Calculated properties

formula, space group, system, expt., theory, remark, result
KLiRhF6, #149, -, -, r²SCAN, -, volume 15 Å³/atom
FeTa2O6, C2/m, "neutral O vacancy (next to 1 Ta), 36-atom cell, from the pure elements", -, PBEsol, -, formation energy 5.7 eV
CoRh2Te4, -, "film with its surfaces parallel to the (001) planes, ≈12-Å-thick layer, indices in the ordered crystal's lattice basis", -, HISS, -, net magnetic moment 0.2 μB/atom
ZrTiN2, I41/amd, "(001) surface, 10.9 Å film", -, r²SCAN, -, work function 2.3 eV
K2IrF6, #164, "neutral F self-interstitial, 27-atom simulation cell, with respect to the elemental phases", -, r²SCAN, -, formation energy -0.6 eV
Zr2NiSi2(010) surface, #12, thickness t = 7.7 Å, -, EV93, -, density of states within about 0.2 eV of the Fermi level 0.737 states/eV per atom
Ga2Se3, #12, "2D sheet, 1L nanosheet", "bulk Ga2Se3 (β, Cc): band gap 1.98 eV (300 K, electrical)", HSE06+D3(BJ), -, calculated band gap 2.1 eV
21R-SiC, -, "Bi dopant on a Si site (site 2 of 7), x_Bi = 14.3%", -, rev-vdW-DF2, -, net spin moment of the cell 0.992 μB; largest spin moment on one atom 0.347 μB
ZrO2, #137, -, "band gap 5.78 eV (tetragonal, direct)", vdW-DF-C09, -, calculated widest gap near the Fermi level 3.955 eV; calculated gap between filled and empty levels 3.955 eV
Nb2Fe, #139, "neutral missing Nb atom, supercell of 27 atoms", -, PBEsol, -, density of states within about 0.4 eV of the Fermi level 1.052 states/eV per atom; net spin moment of the cell 0.000 μB; largest spin moment on one atom 0.000 μB
TaW3Se8, #25, -, -, r²SCAN+D3(BJ), -, lattice constant a 3.339 Å; lattice constant b 12.96 Å; lattice constant c 5.786 Å; density 9.048 g/cm³; mean distance to the nearest neighbour 2.539 Å; mean distance from W to its 6 nearest neighbours 2.538 Å
monoclinic CaGe2O5, -, "Cr dopant on a Ca site, sublattice concentration 1/4", -, PBEsol, -, net spin moment of the cell 3.931 μB; largest spin moment on one atom 3.149 μB
ordered SrHf0.75Zr0.25O3, #2, -, -, HSE06, -, calculated widest gap near the Fermi level 5.653 eV; calculated gap between filled and empty levels 5.653 eV
Y5Ag, #123, -, -, PBEsol, -, density of states within about 0.4 eV of the Fermi level 1.428 states/eV per atom; shear modulus (Hill average) 26.07 GPa; Young's modulus (Hill average) 66.11 GPa; elastic constant C11 83.21 GPa; elastic constant C12 23.25 GPa; elastic constant C13 36.70 GPa
MgPt6Pd, Fm-3m, "neutral Pt vacancy, 32-atom cell", -, PBEsol, -, density of states within about 0.4 eV of the Fermi level 1.010 states/eV per atom
HfVSnS6, #8, "2D sheet, 2 monolayers", -, r²SCAN+D3(BJ), -, mean distance to the nearest neighbour 2.445 Å; height between the outermost atoms 8.854 Å; mean spacing of the layers 5.825 Å
alpha-CaAlF5, -, -, volume 13.09 Å³/atom (diffraction), SevenNet-0+D3(BJ) (machine-learned potential), -, volume 13 Å³/atom
orthorhombic perovskite CdSnO3, -, -, -, MACE-MPA-0 (machine-learned potential), -, volume 13 Å³/atom
In4GaAl3N8, Cm, "neutral Al vacancy (site 2 of 3), 32-atom cell", -, PBE0, "doubtful: the cell, or its vacuum, may be too small for this result", calculated widest gap near the Fermi level 2.321 eV; calculated gap between filled and empty levels 2.321 eV; net spin moment of the cell 1 μB; largest spin moment on one atom 0.737 μB
YAu2Al2, #139, -, -, PBEsol, -, lowest optical phonon at the zone centre (negative if imaginary) 69.61 cm⁻¹
TiAl3, #12, "Nb dopant on a Ti site, sublattice concentration 1/9", -, r²SCAN, -, density of states within about 0.4 eV of the Fermi level 0.499 states/eV per atom
Mn4GeS8, F-43m, "(001) surface, 13.9 Å film", -, PBEsol, -, work function 5.0 eV
Sc3ZnAl2(110) surface, #123, thickness t = 9.3 Å, -, SevenNet-l3i5 (machine-learned potential), -, surface energy 1.0 J/m2
MgPtSn(10-10) surface, #189, thickness t = 17.2 Å, -, HSE06, doubtful: it includes the strain energy of another functional's geometry, surface energy 1.2 J/m2